Calculated properties

crystal & space group & case & measured & functional & remark & calculated band gap E$_g$ [eV] \\
\hline
CoPTe & P21/c & - & - & r2SCAN & doubtful: the gap is so narrow that the bands may be crossed or inverted & 0.05 \\
Ag$_2$ZrCl$_6$ (0001) surface & R$\bar{3}$ & 5.8-Å-thick slab & - & HSE12s & - & 4.08 \\
Ta2V2C3 & P-1 & - & - & TM & - & 0.00 \\
MgLa$_2$NbO$_6$ (11$\bar{2}$0) surface & R$\bar{3}$ & 8.6-Å-thick slab & - & HSE06 & - & 0.00 \\
ordered Sr$_{0.5}$Ca$_{0.5}$TiO$_3$ & I$\bar{4}$2m & - & - & HSE06 & - & 3.65 \\
SrRh$_2$O$_6$ (11$\bar{2}$0) surface & P$\bar{3}$1m & 10.4-Å-thick slab & - & PBEsol+DMFT & - & 0.00 \\
NiAu$_4$ (110) surface & I4/m & 4.5-Å-thick slab & - & AM05 & - & 0.00 \\
Sn$_8$C$_4$AsPSe$_2$ & Imm2 & - & - & HSE12 & - & 0.00 \\
BaGaAl & P-6m2 & (11-20) surface, 4.4 Å film & - & r2SCAN & doubtful: the gap is so narrow that the bands may be crossed or inverted & 0.04 \\
Ru$_4$CuAl$_5$ & - & (110) film, t$_{film}$ ≈ 9 Å, surface ∥ parent {310}_cubic, outermost Ru → Ni & - & HSE06 & - & 0.00 \\
Sn$_3$Sb$_2$As (001) surface & I4/mmm & 17.9-Å-thick slab & - & HSE12 & - & 0.00 \\
Cs$_2$SrMnBr$_6$ & P$\bar{3}$m1 & - & - & PBEsol & - & 1.79 \\
LiO & P42/mnm & - & LiO (P63/mmc): optical gap 3.0 eV (powder, 295 K, UV/Vis diffuse reflectance) & LAK & - & 4.06 \\
trinickel phosphide (Ni$_3$P) & Cmcm & (001) face, 13.1-Å-thick slab & bulk Ni3P (I-4): band gap 0 eV (a metal, no gap) & HSE06 & - & 0.00 \\
Zr$_2$ZnAl & I4/mmm & - & - & PBEsol & - & 0.00 \\
CoCu$_3$Ni & Cm & - & - & r2SCAN+rVV10 & - & 0.00 \\
cubic lanthanum aluminate & Pm$\bar{3}$m & - & LaAlO3 (amorphous): band gap 5.6 eV & HISS & - & 5.65 \\
ZrAu2 & - & (100) film, about 7 Å thick, with Cu for the outermost Au & - & HSE06 & - & 0.00 \\
Fe2GeO5 & Cmcm & - & - & r2SCAN & - & 0.67 \\
Ta$_3$V$_3$N$_{10}$ & Amm2 & - & - & HSE06 & - & 1.35 \\
Mg$_2$Ru$_2$Sn (100) surface & P4/mbm & 9.9-Å-thick slab & - & HSE06 & - & 0.00 \\
SrAuBi (11$\bar{2}$0) surface & P$\bar{6}$m2 & 9.5-Å-thick slab & - & r2SCAN & - & 0.00 \\
NpAsTe (100) surface & P4/nmm & 4.1-Å-thick slab & - & LDA+SOC & - & 0.00 \\
InAlS$_3$ & Cmc2$_1$ & sheet, 1 monolayer & - & HISS & - & 3.82 \\